Calculated properties

Q: What does DFT-r2SCAN give for Hf3Zr2TiN6 (space group No. 10) (remark: doubtful: it includes the strain energy of another functional's geometry)?
A: The ΔHf is -1.97 eV per atom.

Task: estimate the PBE+D3 result for NaLiB2O4 (space group Pc) (remark: doubtful: it includes the strain energy of another functional's geometry).
Answer: ΔHf -2.34 eV per atom

Task: estimate the HSE03 result for a 2D slab of SnPbPt2S3Se5 (remark: doubtful).
Answer: VBM depth below vacuum 6.22 eV

Task: estimate the MACE-MPA-0 (machine-learned potential) result for Sn4S5TeSe2 (space group No. 8).
Answer: atomic volume 26.3 Å³ per atom

Q: What does DFT-PBE give for ZnRh2O4 (space group Fd-3m)?
A: The unit cell dimension a is 8.610 Å.
Measurements on it find a = 8.537 Å (spinel).

Q: What does SevenNet-l3i5 (machine-learned potential) give for the (10-10) Fe2P-type Pd2Ge surface (film thickness 17.3 Å)?
A: The E_surf is 0.98 J m-2.

Q: What does r2SCAN+D3(BJ)-ATM give for BSbO4 (space group No. 141)?
A: The calculated minimum vertical band gap is 2.507 eV.

Q: What does DFT (LDA) give for the (11-20) ScNbCo2Sb2 surface (space group No. 160) (film thickness 8.3 Å)?
A: The E_surf is 2.05 J m-2.

Task: estimate the DFT-PBE result for the (11-20) HfTiH4 surface (space group No. 166) (film thickness 9.9 Å).
Answer: E_surf 1.61 J m-2

Task: estimate the revPBE result for the (100) TiMoCo2Si2 surface (space group No. 31) (film thickness 3.6 Å) (remark: doubtful: it includes the strain energy of another functional's geometry).
Answer: E_surf 2.60 J m-2

Q: What does DFT-PBEsol give for the (11-20) surface of InAlN2 (space group P3m1) (10.0 Å film)?
A: The EA is 4.38 eV.

Q: What does SCAN give for Cs2AgAuI3Cl3 (space group No. 42) (remark: doubtful: it includes the strain energy of another functional's geometry)?
A: The ΔHf is -1.13 eV per atom.

Q: What does PBE+D3(BJ) give for As substituting for Se (next to 1 Bi and 2 Sb) in a sheet of BiSbSe2Te (1 in 8) (remark: doubtful)?
A: The cell spin magnetic moment is 0.287 μB and the largest on-site spin moment is 0.059 μB.

Task: estimate the DFT (LDA) result for a neutral vanadium monovacancy (next to 6 S) in V2S2SeTe (space group No. 156) (relative to the pure elements, supercell of 36 atoms) (remark: doubtful: it includes the strain energy of another functional's geometry).
Answer: defect formation energy 4.86 eV

Task: estimate the PBE+D3(BJ) result for Sb4SeS3I4 (space group No. 6).
Answer: Se–neighbour distance averaged over the 3 closest atoms 2.740 Å and S–neighbour distance averaged over the 3 closest atoms 2.630 Å

Task: estimate the DFT-PBE result for Zr substituting for Nb in L12 NbCo3 (space group Pm-3m) (1 in 8) (remark: doubtful: it includes the strain energy of another functional's geometry).
Answer: energy of substitution 0.04 eV

Q: What does MACE-MPA-0 (machine-learned potential) give for the (010) surface of ZrTiN2 (space group Pmmn) (4.5 Å film)?
A: The E_surf is 1.40 J m-2.

Task: estimate the DFT (LDA) result for W at the Hf position in C15 HfV2 (dopant: W, 25%).
Answer: average DOS within approximately ±0.4 eV of the Fermi level 1.459 states/eV per atom

Q: What does DFT-PBE give for Ga at the Co position (site 4 of 4) in FeCo4Ni (space group No. 156) (6.25% Ga doping, +1% biaxial strain in the (0001) plane)?
A: The average DOS within approximately ±0.4 eV of the Fermi level is 1.077 states/eV per atom, the degree of spin polarisation around EF is -43.68 %, the cell spin magnetic moment is 34.86 μB and the largest on-site spin moment is 2.362 μB.

Task: estimate the DFT-PBE result for the (110) CuAu-type NiPt surface (film thickness 9.6 Å).
Answer: mean nearest-neighbor separation 2.601 Å, film thickness (nucleus to nucleus) 7.633 Å and minimum nearest-neighbour distance 2.581 Å

Q: What does DFT-HSE06 give for a (110)-cut slab of ThSiO4 (thickness ~13 Å, S replacing the outermost O atoms)?
A: The VBM depth below vacuum is 6.51 eV.

Q: What does PET-MAD-S 1.6 (machine-learned potential) give for Ta2WMo3 (space group No. 38)?
A: The atomic volume is 16.4 Å³ per atom.

Task: estimate the DFT-PBEsol result for a neutral C-on-Si antisite in Si2GeC (space group P-4m2) (32-atom cell).
Answer: average DOS within approximately ±0.4 eV of the Fermi level 0.219 states/eV per atom

Task: estimate the revPBE result for cubic SrTaO3.
Answer: average DOS within approximately ±0.4 eV of the Fermi level 0.236 states/eV per atom

Task: estimate the MACE-MPA-0 (machine-learned potential) result for Ga at the Sn position (site 2 of 2) in HfSn3O8 (space group No. 10) (substituted fraction x = 1/6).
Answer: energy of substitution 1.14 eV

Task: estimate the DFT-PBE result for the (0001) delta-Ni2Al3 surface (space group No. 164) (film thickness 4.9 Å).
Answer: vacuum work function 4.32 eV

Q: What does DFT-PBE give for SnSiC2 (space group No. 156)?
A: The static k value is 12.3.

Q: What does MACE-MPA-0 (machine-learned potential) give for the (100) YAlSi surface (space group No. 63) (film thickness 4.0 Å)?
A: The E_surf is 1.19 J m-2.

Task: estimate the MACE-MPA-0 (machine-learned potential) result for the (11-20) Ga2Al3As4Sb surface (space group No. 160) (film thickness 4.1 Å).
Answer: E_surf 0.53 J m-2

Q: What does DFT-r2SCAN give for Sc2TiSiO7 (space group No. 8)?
A: The lowest Γ-point phonon frequency excluding acoustic modes (imaginary reported as negative) is 148.3 cm-1.

Q: What does DFT-PBE give for α-NaS?
A: The atomic volume is 22.9 Å³ per atom.
Measurements on NaS (R-3m) find a volume of 26.23 Å³/atom (diffraction).

Task: estimate the DFT-PBE result for Se at the P position in Sn4As3P (space group No. 221) (substituted fraction x = 1/4).
Answer: unit cell dimension a 5.781 Å, average distance from the impurity site to the 6 nearest atoms 3.004 Å and volumetric strain based on volume per atom 1.224 %